Simulation summary

Formula & Space group & System & Method & Theoretical electronic band gap [eV] & lab value \\
\hline
LaTaN₂O & Pbcm & - & HSE06 & 2.30 & LaTaN2O (C2/m): band gap = 1.99 eV (powder, diffuse reflectance) \\
SrZrAs₂O₈ & C2/m & - & r2SCAN & 4.09 & - \\
Hf₃Mn₂Ag & P4/mmm & (110)-oriented surface, 6.6 Å thin film & r2SCAN & 0.00 & - \\
Ga₂PSb & I-42d & (110)-oriented surface, 12.3 Å thin film & HSE06 & 1.42 & - \\